* A15 Mo3Si [Pm-3n, cubic]: DFT (r2SCAN) atomic volume 14.6 Å³/atom; vs experimental value: volume 14.58 Å³/atom (diffraction)
* La3Ti2N3O4 [I-4m2], at 12 GPa: DFT (LDA) electron effective mass m* 0.36 mₑ
* rhombohedral SrLi4CTe [R3m, rhombohedral]: DFT-PBE calculated E_g 0.00 eV
* Cd2ZnS3 [Imm2]: r²SCAN+D4 lowest optical phonon frequency at Γ (imaginary shown as negative) 51.45 cm⁻¹, one-third of the trace of the high-frequency dielectric tensor 5.501, polarization-averaged long-wavelength refractive index 2.345
* hexagonal ordered BiIn0.5Ga0.5O3 [P-6m2, hexagonal]: DFT-PBEsol calculated E_g 1.28 eV
* Ta2NbN3 [R32], -1.6% biaxial strain in the (10-10) plane: SevenNet-l3i5 (machine-learned potential) E_strained − E_unstrained 12.35 meV/atom, direction-averaged in-plane stress σ_ip (positive for tension) -11.29 GPa
* α-Nb2C [Pnma, orthorhombic], -1.6% uniaxial strain along [010]: vdW-DF-cx calculated E_g 0.00 eV; vs experimental value: unstrained NbC0.5 (alloy, orthorhombic): band gap 0 eV (a metal, no gap)
* trigonal Hf5NbN6 [P-3m1, trigonal]: TPSS (remark: doubtful: it includes the strain energy of another functional's geometry) heat of formation -1.73 eV atom⁻¹
* thortveitite-type Mg2As2O7 [C2/m], -1.6% uniaxial strain along [100]: HSE06@PBE calculated E_g 5.17 eV
* Bi4Te3Se3, sheet: WC calculated E_g 0.81 eV
* Na2Ti2Sb2O [I4/mmm]: DFT-PBEsol average DOS within approximately ±0.2 eV of the Fermi level 0.580 states/eV per atom, largest on-site spin moment 0.001 Bohr magnetons
* hcp Ag [P63/mmc], +1% uniaxial strain along [0001]: EAM (force field) lowest optical phonon frequency at Γ (imaginary shown as negative) 60.59 cm⁻¹
* Sn3Si7 [R3m], -2.4% biaxial strain in the (0001) plane: PET-OMat-S (machine-learned potential) atomic volume 23.8 Å³/atom
* tetragonal RbN3 [P4/mmm, tetragonal]: GW (G0W0 from PBE) calculated E_g 6.58 eV
* trigonal TiSn [P-3m1, trigonal]: MS2 net magnetization 0.64 μB/atom
* tetragonal Mn4Co4CN [P4/mmm, tetragonal]: hybrid DFT (HSE06) net magnetization 2.08 μB/atom
* rhombohedral perovskite LaGaO3, +1.2% biaxial strain in the (0001) plane: PET-OMAD-S+D3(BJ) (machine-learned potential) atomic volume 11.9 Å³/atom; vs experimental value: unstrained LaGaO3 (R-3c): volume 11.91 Å³/atom (diffraction)
* trigonal SrAl2SnO6 [P-3m1, trigonal]: DFT-PBE atomic volume 12.4 Å³/atom
* rhombohedral ordered Hf0.2Zr0.4Ti0.4N [R-3m, rhombohedral]: DFT-PBEsol heat of formation -1.93 eV atom⁻¹
* monoclinic ordered CaBr1.5Cl0.5 [Pm, monoclinic], +1.2% uniaxial strain along [001]: revTPSS (remark: doubtful) m_h* (harmonic average over directions) 1.637 mₑ
* trigonal MgZn4CdO6 [P3m1, trigonal], -0.8% biaxial strain in the (0001) plane: HSE06@PBE calculated E_g 1.87 eV
* orthorhombic Pt3CoNi8 [Pmmm, orthorhombic]: DFT-PBEsol calculated E_g 0.00 eV
* rhombohedral Cr2S3 [R-3, rhombohedral]: DFT (LDA) largest on-site spin moment 2.043 Bohr magnetons; vs experimental value: ordered moment 1.36 μB (β, for Cr, 4.2 K, Cr II site)
* TiCrAlC [P-3m1], +1% biaxial strain in the (0001) plane: WC atomic volume 12.4 Å³/atom